Simulation summary

formula & space group & case & theory & cell volume per atom [Å^3/atom] & lab value \\
\hline
Nb & - & - & rSCAN & 18 & volume 18.56 Å³/atom (diffraction) \\
trigonal TaNbN2 & No. 156 & - & DFT-PBEsol & 13 & - \\
tetragonal scheelite BiVO4 & - & initial space group C2/c & MACE-MPA-0 (machine-learned potential) & 13 & BiVO4 (Pbcn): volume 13.46 Å³/atom (diffraction) \\
cubic Ta3Mg & No. 223 & - & vdW-DF-C09 & 18 & - \\
cubic PtSi & No. 216 & - & DFT-r2SCAN & 20 & PtSi (Pnma): volume 14.79 Å³/atom (diffraction) \\
rhombohedral Pt3Pb2TeS & No. 160 & +0.75% biaxial strain parallel to (0001) & PET-MAD-S 1.6 (machine-learned potential) & 24 & - \\
orthorhombic Ti3CoPd2Ge3 & No. 38 & -1% uniaxial strain parallel to [001] & DFT-PBE & 15 & - \\
Ge3Si & P-6m2 & -1.5% uniaxial strain along [0001] & DFT-PBEsol & 22 & - \\
cubic perovskite CsSnF3 & - & - & DFT-PBE & 22 & CsSnF3 (P21/c): volume 22.72 Å³/atom (296 K, diffraction) \\
tetragonal BaAl4 & No. 139 & +0.75% uniaxial strain parallel to [001] & DFT-PBEsol & 23 & - \\
Sc6NiTe2 & P-62m & - & DFT-PBEsol & 21 & - \\
orthorhombic Sc3AlN4 & No. 47 & +0.75% biaxial strain parallel to (100) & DFT-PBEsol & 11 & - \\